compound, space group, system, functional, result, expt.
Fe2Co2PtNi7, Pmm2, +1.5% biaxial strain in the (001) plane, GGA-PBE, lattice parameter a 3.624 Å; b-axis lattice constant 3.681 Å; c-axis lattice parameter 10.43 Å; theoretical density 9.977 g/cc; mean nearest-neighbour (NN) spacing 2.490 Å; d_min(Co–first shell) 2.465 Å, -
In2Ga2P3As, #25, +1% [100] uniaxial strain, GGA-PBEsol, lattice parameter a 4.060 Å; b-axis lattice constant 8.067 Å; c-axis lattice parameter 5.713 Å; theoretical density 4.765 g/cc; mean nearest-neighbour (NN) spacing 2.431 Å; d_min(Ga–first shell) 2.374 Å, -
orthorhombic nickel monogermanide, #62, -1.5% [100] uniaxial strain, GGA-PBE, lattice parameter a 5.310 Å; b-axis lattice constant 3.514 Å; c-axis lattice parameter 5.852 Å; theoretical density 7.990 g/cc; mean nearest-neighbour (NN) spacing 2.348 Å; d_min(Ge–first shell) 2.348 Å, "NiGe (Pnma): a = 5.381, b = 3.428, c = 5.811 Å (diffraction, on the paper's own axes)"
Pb2CdV2O8, P21/m, -, PBE+U, lattice parameter a 7.490 Å; b-axis lattice constant 6.800 Å; c-axis lattice parameter 9.301 Å; cell angle beta (conventional cell) 113.1 °, -
Sn2AsBr, #31, +1% equibiaxial strain in (010), rev-vdW-DF2, lattice parameter a 4.223 Å; b-axis lattice constant 11.44 Å; c-axis lattice parameter 4.919 Å; theoretical density 5.481 g/cc; mean nearest-neighbour (NN) spacing 2.788 Å; d_min(Br–first shell) 2.923 Å, -
Mg2SSe, #115, +2.4% equibiaxial strain in (001), GGA-PBE, lattice parameter a 4.231 Å; c-axis lattice parameter 5.631 Å; theoretical density 2.630 g/cc; mean nearest-neighbour (NN) spacing 2.520 Å; d_min(Se–first shell) 2.587 Å; longest Se–X distance (X = first-shell neighbor) 2.587 Å, -
Ni2Ag2F7, #12, -, PBE+U, lattice parameter a 12.97 Å; b-axis lattice constant 7.296 Å; c-axis lattice parameter 7.403 Å; cell angle beta (conventional cell) 124.8 °, -
anatase TiO2, I41/amd, -, DFT-LDA, lattice parameter a 3.747 Å; c-axis lattice parameter 9.466 Å; theoretical density 3.991 g/cc; mean nearest-neighbour (NN) spacing 1.915 Å; d_min(Ti–first shell) 1.915 Å; longest Ti–X distance (X = first-shell neighbor) 1.970 Å, "a = 3.78, c = 9.51 Å (anatase, 300 K), density = 3830 kg/m³ (anatase)"
Fe3Co6InAl2, Immm, -3.6% biaxial strain in the (001) plane, GGA-PBEsol, lattice parameter a 3.883 Å; b-axis lattice constant 5.540 Å; c-axis lattice parameter 12.40 Å; theoretical density 8.592 g/cc; mean nearest-neighbour (NN) spacing 2.372 Å; d_min(In–first shell) 2.444 Å, -
LuBa2Cu3O6, #123, -0.8% equibiaxial strain in (001), r²SCAN, lattice parameter a 3.792 Å; c-axis lattice parameter 12.01 Å; theoretical density 7.079 g/cc; mean nearest-neighbour (NN) spacing 2.054 Å; d_min(Ba–first shell) 2.738 Å; longest Ba–X distance (X = first-shell neighbor) 2.947 Å, "unstrained LuBa2Cu3O6 (P4/mmm): a = 3.84, c = 11.841 Å (diffraction)"
GeC, P63/mmc, at 2 GPa, r²SCAN+D3(BJ), lattice parameter a 3.202 Å; c-axis lattice parameter 6.870 Å; theoretical density 4.608 g/cc; mean nearest-neighbour (NN) spacing 1.849 Å; d_min(Ge–first shell) 1.849 Å; longest Ge–X distance (X = first-shell neighbor) 1.849 Å, -
Al2NAs, #31, -, DFT-LDA, lattice parameter a 3.445 Å; b-axis lattice constant 7.371 Å; c-axis lattice parameter 4.722 Å; theoretical density 3.958 g/cc; mean nearest-neighbour (NN) spacing 2.022 Å; d_min(Al–first shell) 1.901 Å, -